{"formula": "Li₂GaMnSe₄", "sg": "P2/m, No. 10", "case": "alternating spin-up and spin-down (100) planes", "xc": "PBEsol", "volume [Å^3/atom]": 18.5}
{"formula": "C₂I₄O₂Pt₂", "sg": "C2/c, No. 15", "case": "at 6 gigapascals", "xc": "optB88-vdW", "volume [Å^3/atom]": 22.7}
{"formula": "Ba₆Ni₅O₁₅", "sg": "R32, No. 155", "xc": "r2SCAN", "volume [Å^3/atom]": 13.9}
{"formula": "HfSn₂Se₆", "case": "2D sheet", "xc": "r2SCAN+rVV10", "valence band maximum below the vacuum level [eV]": 6.24}
{"formula": "LiYbRhSb", "sg": "F4̄3m, No. 216", "xc": "SevenNet-0 (machine-learned potential)", "volume [Å^3/atom]": 18.1}
{"formula": "Zn₂Zr₃O₈", "sg": "C2/m, No. 12", "xc": "PBEsol", "direction-averaged hole mass mh (harmonic mean) [m0]": 1.452}
{"formula": "Y₄PdAl₃", "sg": "Pmm2, No. 25", "xc": "BEEF-vdW", "volume [Å^3/atom]": 24.2}
{"formula": "C₂₀H₈N₂S₄", "sg": "P2₁, No. 4", "case": "at 4.5 gigapascals", "xc": "r2SCAN+D3(BJ)", "direction-averaged hole mass mh (harmonic mean) [m0]": 1.355}
{"formula": "LiO₂", "sg": "Pa3̄, No. 205", "case": "at 10 gigapascals", "xc": "r2SCAN", "electronic density of states near the Fermi level (within about 0.4 eV) [states/eV per atom]": 1.083}
{"formula": "Cd₃AsCl₃", "sg": "Pm, No. 6", "xc": "GAM", "volume [Å^3/atom]": 34.7, "expt.": "Cd3AsCl3 (Pnma): volume = 26.93 Å³/atom (diffraction)"}
{"formula": "Hg₂SiTe₄", "sg": "I4̄2m, No. 121", "xc": "PBEsol", "calculated direct band gap [eV]": 0.685}
{"formula": "Pt₈Ag", "sg": "I4/mmm, No. 139", "xc": "PBEsol", "volume [Å^3/atom]": 15.1}
{"formula": "Sr₂In₂Se₅", "sg": "Ima2, No. 46", "xc": "PBEsol", "volume [Å^3/atom]": 29.0}
{"formula": "C10H10Cl2ZnN6O2", "sg": "P-1", "xc": "HSE06+D3", "volume [Å^3/atom]": 10.3}
{"formula": "Sr2LiAuO4", "sg": "P4/mmm", "xc": "PBEsol", "volume [Å^3/atom]": 13.7}
{"formula": "Ti₂SiGe", "sg": "Pmmm, No. 47", "xc": "LAK", "electronic density of states near the Fermi level (within about 0.2 eV) [states/eV per atom]": 0.515, "mean Fermi speed [10⁵ m/s]": 4.054}
{"formula": "FeSc₂Si₂", "sg": "Immm, No. 71", "xc": "PBEsol", "electronic density of states near the Fermi level (within about 0.2 eV) [states/eV per atom]": 0.682, "Hill shear modulus [GPa]": 87.49, "Hill-averaged Young's modulus [GPa]": 216.0, "ν (Hill average)": 0.234, "speed of sound (longitudinal, polycrystalline) [km/s]": 7.663, "isotropic aggregate VS [km/s]": 4.513}
{"formula": "YIrAgAl5", "sg": "C2/m", "case": "+1% uniaxial strain along [010]", "xc": "r2SCAN+D3(BJ)", "calculated band-gap energy [eV]": 0.00}
{"formula": "In₃Al₂P₄Sb", "sg": "R3m, No. 160", "xc": "MN15", "calculated band-gap energy [eV]": 2.34}
{"formula": "K3SF", "sg": "Pm-3m", "xc": "PET-OMat-S (machine-learned potential)", "B0 [GPa]": 23}
{"formula": "Ba2FeNbO6", "sg": "P4/mmm", "case": "started as Cm", "xc": "r2SCAN", "electronic density of states near the Fermi level (within about 0.2 eV) [states/eV per atom]": 0.148, "spin polarization around the Fermi energy [%]": -55.34, "maximum local spin moment [μB]": 4.001, "structural energy difference relative to the P4/mmm form [meV/atom]": 0.00}
{"formula": "V₂Cr₃", "sg": "I4/mmm, No. 139", "case": "-1% isotropic strain within the (001) plane", "xc": "r2SCAN", "calculated band-gap energy [eV]": 0.00}
{"formula": "GaInPAs", "sg": "I4̄m2, No. 119", "xc": "MACE-MPA-0 (machine-learned potential)", "volume [Å^3/atom]": 25.2}
{"formula": "K2PbHfSe4", "sg": "P2/m", "xc": "PBEsol", "lowest zone-centre optic mode frequency (negative when imaginary) [cm⁻¹]": 42.02}